DFT results

MgZn3O4 in Pm-3m by DFT (PBE) => incompressibility 162 GPa
La4Pt4Bi3Sb in P-43m by DFT (r2SCAN) => incompressibility 86 GPa
LiAgS in I4/mmm by DFT (PBE) => incompressibility 31 GPa
Hf3AlC in Cmcm by PET-MAD-S 1.6 (machine-learned potential) => incompressibility 126 GPa
Te3SeO12 in P-1 by MACE-MPA-0+D3(BJ) (machine-learned potential) => incompressibility 120 GPa
Mg3ZnSeS3 in Pm-3m by SevenNet-l3i5 (machine-learned potential) => incompressibility 71 GPa
Al6P3SbAs2 in Pm by PET-MAD-S 1.6 (machine-learned potential) => incompressibility 69 GPa
In2GaAl2As5 in R3m by PET-OMAD-S+D3(BJ) (machine-learned potential) => incompressibility 65 GPa
VNbC2 in P-6m2 by DFT (PBEsol) => incompressibility 286 GPa
Li2Ga2Te3Se in Fmm2 by DFT (PBEsol) => incompressibility 34 GPa
KCoMnAs2 in I-4m2 by PET-OMat-S (machine-learned potential) => incompressibility 37 GPa
Cu2Ag3Al in P2/m by PET-MAD-S 1.6 (machine-learned potential) => incompressibility 103 GPa
Nb6C5N in P-31m by PET-OMAD-S (machine-learned potential) => incompressibility 287 GPa
Sr2ZnTeO6 in Fm-3m by MACE-MPA-0 (machine-learned potential) => incompressibility 120 GPa
SnPt2S3Se3 in Cm by MACE-MPA-0+D3(BJ) (machine-learned potential) => incompressibility 51 GPa
NiAg2Al5 in Pmm2 by EAM (force field) (remark: doubtful: it relaxed to a cell whose proportions differ from the given one's by over 8%) => incompressibility 105 GPa
AlGa3Sb4 in P-43m by PET-OMAD-S (machine-learned potential) => incompressibility 48 GPa
simple cubic As by DFT (PBE) => incompressibility 78 GPa [measured: As (R-3m): bulk modulus 41.2 GPa (single crystal, single-crystal X-ray diffraction in helium at room temperature)]
Sn3SiGe4 in P-43m by PET-OMat-S (machine-learned potential) => incompressibility 50 GPa
TaNbN2 in P-6m2 by DFT (PBE) => incompressibility 329 GPa
MgZnAl4O8 in F-43m by DFT (LDA) => incompressibility 210 GPa
Ba2CaPbO in P4/mmm by DFT (PBEsol) => incompressibility 43 GPa
InSbY3Al3N8 in Pm by PET-OMat-S+D3(BJ) (machine-learned potential) => incompressibility 105 GPa
PbTiCl3I3 in P3 by PET-OMat-S+D3(BJ) (machine-learned potential) => incompressibility 8 GPa
Al3InP4 in P-43m by SevenNet-0 (machine-learned potential) => incompressibility 81 GPa
Co2Ni2CuPd3 in Pmm2 by EAM (force field) => incompressibility 156 GPa
Sn3Se2S4 in P-1 by MACE-MPA-0+D3(BJ) (machine-learned potential) => incompressibility 38 GPa
L12 PdPt3 by PET-OMAD-S (machine-learned potential) => incompressibility 254 GPa
Sc3Al2N5 in C2/m by MACE-MPA-0 (machine-learned potential) => incompressibility 216 GPa
NbMo2 in Fmmm by SevenNet-0 (machine-learned potential) => incompressibility 216 GPa
AlGa3P4 in P-43m by GFN1-xTB (tight binding) => incompressibility 70 GPa
cubic ZrN by DFT (PBEsol) => incompressibility 271 GPa [measured: bulk modulus 248 GPa]